DFT results

r2SCAN gives Rh2NiSb in P4/mmm, no. 123 an on-site magnetic moment m_Rh of 0.21 μB and an on-site magnetic moment m_Ni of 0.63 μB.
r2SCAN+rVV10 gives Cs3BaCe2S6 in C2/m, no. 12 an on-site magnetic moment m_Ce of 0.56 μB.
r2SCAN predicts that Fe3AuO in Cmcm, no. 63 has an on-site magnetic moment m_Au of 0.07 μB and an on-site magnetic moment m_O of 0.23 μB.
r2SCAN gives MnCu6Au5 in Immm an on-site magnetic moment m_Mn of 4.09 μB.
r2SCAN gives TiTa14W in Cmmm an on-site magnetic moment m_Ti of 0.20 μB.
r2SCAN+rVV10 predicts that SrAg2AuBr8 in P2/m, no. 10 has an on-site magnetic moment m_Ag of 0.15 μB and an on-site magnetic moment m_Au of 0.03 μB.
r2SCAN gives TaMoCo4 in P-3m1, no. 164 an on-site magnetic moment m_Ta of 0.13 μB and an on-site magnetic moment m_Mo of 0.33 μB.
r2SCAN+U predicts that SrMoF6 in P312 has an on-site magnetic moment m_Mo of 1.13 μB.
r2SCAN gives NiCo2PdTe6 in R3, no. 146 an on-site magnetic moment m_Ni of 0.19 μB.
r2SCAN predicts that CeFe9Si4 in I4/mcm, no. 140 has an on-site magnetic moment m_Ce of -1.01 μB and an on-site magnetic moment m_Si of -0.10 μB.
r2SCAN gives ZrTi2InC in P4/mmm, no. 123 an on-site magnetic moment m_Zr of 0.07 μB, an on-site magnetic moment m_Ti of 0.28 μB, an on-site magnetic moment m_In of -0.03 μB and an on-site magnetic moment m_C of -0.04 μB.
r2SCAN predicts that VW2Mn5B2 in P4/mbm, no. 127 has an on-site magnetic moment m_V of -0.77 μB, an on-site magnetic moment m_W of -0.23 μB and an on-site magnetic moment m_B of -0.07 μB.
r2SCAN gives Ti4Rh2Pd3 in C2/m, no. 12 an on-site magnetic moment m_Rh of -0.05 μB.
r2SCAN+U gives RbTlPuCl6 in Cc, no. 9 an on-site magnetic moment m_Pu of 3.86 μB.
r2SCAN+U predicts that Mg30ZnVO32 in P4/mmm, no. 123 has an on-site magnetic moment m_V of 2.22 μB.
r2SCAN predicts that Sc2Co5GeB2 in P4/mbm, no. 127 has an on-site magnetic moment m_Sc of -0.15 μB and an on-site magnetic moment m_B of -0.04 μB.
r2SCAN gives CrCo2Pd6 in Fmmm, no. 69 an on-site magnetic moment m_Cr of -3.14 μB and an on-site magnetic moment m_Co of 2.23 μB.
r2SCAN+U gives CrSn2F11 in Iba2, no. 45 an on-site magnetic moment m_Cr of 2.41 μB.
r2SCAN predicts that LaHfCo10 in Pmmm, no. 47 has an on-site magnetic moment m_La of -0.26 μB and an on-site magnetic moment m_Hf of -0.33 μB.
r2SCAN predicts that Ag6PbF12 in R-3, no. 148 has an on-site magnetic moment m_Ag of 0.22 μB.
r2SCAN predicts that EuPt2(SO4)4 in C2/m, no. 12 has an on-site magnetic moment m_Eu of 6.21 μB.
r2SCAN gives Ni2PdPt in Pmmm, no. 47 an on-site magnetic moment m_Ni of 0.96 μB, an on-site magnetic moment m_Pd of 0.33 μB and an on-site magnetic moment m_Pt of 0.42 μB.
r2SCAN gives Ca3ScSe4 in Cmmm, no. 65 an on-site magnetic moment m_Sc of 0.10 μB.
r2SCAN+U gives K6MnF12 in R-3 an on-site magnetic moment m_Mn of 2.52 μB.
r2SCAN predicts that Ti4Co in I4/m, no. 87 has an on-site magnetic moment m_Ti of 0.18 μB and an on-site magnetic moment m_Co of -1.23 μB.
r2SCAN+rVV10 predicts that Sr2PaNpS6 in P21/c has an on-site magnetic moment m_Pa of 0.11 μB and an on-site magnetic moment m_Np of 3.58 μB.
r2SCAN+U gives Ca3CeMn4O12 in Pm an on-site magnetic moment m_Ce of 0.13 μB.
r2SCAN gives Mn2VAl in P4/mmm, no. 123 an on-site magnetic moment m_Mn of 3.28 μB, an on-site magnetic moment m_V of -2.10 μB and an on-site magnetic moment m_Al of -0.08 μB. As measured, Mn2VAl (Fm-3m) has an ordered moment of 0.9 μB (for V, by neutron diffraction). As measured, Mn2VAl (L21, Fm-3m) has an ordered moment of 1.5 μB (for Mn, 298 K, neutron powder diffraction).
r2SCAN gives ZrFe4As2 in P42/mnm, no. 136 an on-site magnetic moment m_Zr of -0.21 μB and an on-site magnetic moment m_Fe of 2.63 μB.
r2SCAN predicts that GdAgP4O12 in P21/c, no. 14 has an on-site magnetic moment m_Gd of 6.89 μB.
r2SCAN predicts that Li2CeFeH8 in P2/m, no. 10 has an on-site magnetic moment m_Ce of 0.86 μB and an on-site magnetic moment m_Fe of -0.77 μB.
r2SCAN+U gives Ag3NiF6 in P21/c, no. 14 an on-site magnetic moment m_Ni of 1.68 μB.